First-principles data

formula  symmetry  system  theory  remark  result  lab value
Rb2AgCrI6  P-3m1  ferromagnetic (10-10) planes stacked antiferromagnetically  r2SCAN  -  atomic volume 40.5 Å³/atom  -
GeSi11  P31m  -  LDA  -  harmonic mean of the directional hole effective masses 0.247 m0  -
Hf3Zr2In3  Immm  -  LDA  -  DOS within ~0.2 eV of EF 0.827 states/eV per atom  -
ordered AgGe0.5Si0.5Te2  Fmm2  -  PET-OMat-S (machine-learned potential)  -  atomic volume 31.9 Å³/atom  -
ordered Hg0.75Zn0.25S0.5Se0.5  P3m1  -  LDA  -  ΔHf -0.31 eV atom⁻¹  -
tin monoxide  Cmce  -  LDA  doubtful: it relaxed to a cell whose proportions differ from the given one's by over 8%  computed band gap 1.06 eV  SnO (P4/nmm): band gap = 0.7 eV (indirect, approximate)
Co2IrNi3Ga2  P-4m2  -  PBEsol  -  atomic volume 11.6 Å³/atom  -
cesium hexafluoroplatinate(IV)  P-3m1  +0.75% [1-100]/[11-20] shear strain  PBEsol  -  computed direct gap Eg,dir 2.723 eV  -
CaMgZr2O6  Pmn2_1  -  r2SCAN  -  ΔHf -3.48 eV atom⁻¹  -
Mg2LaBiO6  R3  -  HSEsol  doubtful  harmonic mean of the directional hole effective masses 2.363 m0  -
lithium  Im-3m  -  PBEsol  -  atomic volume 20.1 Å³/atom  volume = 21.05 Å³/atom (20 K, diffraction)
Hf2NiCu3AlGa  P3m1  external pressure of 7.5 GPa  r2SCAN  -  lattice parameter a 4.079 angstrom; c 15.57 angstrom; ρ_calc 10.41 g/cm³; nearest-neighbor distance averaged over all atoms 2.480 angstrom; smallest first-neighbour distance of hafnium 2.559 angstrom; maximum first-shell Hf–neighbour separation r_max 3.121 angstrom  -
Ti4MoGeSi2  Imm2  -  r2SCAN  -  DOS within ~0.4 eV of EF 0.615 states/eV per atom  -
HfCrRuAl  F-43m  parallel spins  PBEsol  -  lattice parameter a 6.226 angstrom; ρ_calc 9.867 g/cm³; nearest-neighbor distance averaged over all atoms 2.696 angstrom  -
silver aluminum selenide  Ibam  -  PBEsol  -  atomic volume 23.5 Å³/atom  AgAlSe2 (I-42d): volume = 23.83 Å³/atom (diffraction)
AgAuCl4  C2/m  -  HSE06+D3(BJ)  -  computed direct gap Eg,dir 2.028 eV; median optical transition energy 6.556 eV  -
Na2NiH4  I4/mmm  -  PET-OMat-S (machine-learned potential)  -  GH 29.12 GPa; Young's modulus E in the Hill approximation 70.20 GPa; C11 96.29 GPa; C12 19.94 GPa; C13 22.24 GPa; C33 50.51 GPa  -
BaVO3  Pm-3m  uniaxial ε_[111] = +3%, ε⊥ = 0  LAK  doubtful  largest single-site spin moment (m_max) 1.081 μB  -
BaCaZn2Sn2  Imm2  at 1 GPa  PBEsol  -  atomic volume 26.8 Å³/atom  -
CsAlS2  C2/c  -  RS-DDH  -  computed direct gap Eg,dir 5.487 eV  -
FeNbGe2  Pmmn  parallel spins  PBEsol  -  computed band gap 0.00 eV  -
C17H22B10  P-1  -  r2SCAN+D3(BJ)  doubtful: the cell isn't fully relaxed  harmonic mean of the directional hole effective masses 5.446 m0  -
Ru2CoNiAl4  Immm  -  PBEsol  -  DOS within ~0.4 eV of EF 0.413 states/eV per atom; energy relative to the P4/mmm ordering with 100% unlike pairs 1.929 meV/atom  -
monoclinic barium bismuthate  C2/m  under uniaxial strain of -1.5% in the [001] direction  r2SCAN  -  atomic volume 16.5 Å³/atom  unstrained BaBiO3 (C2/m): volume = 16.51 Å³/atom (diffraction)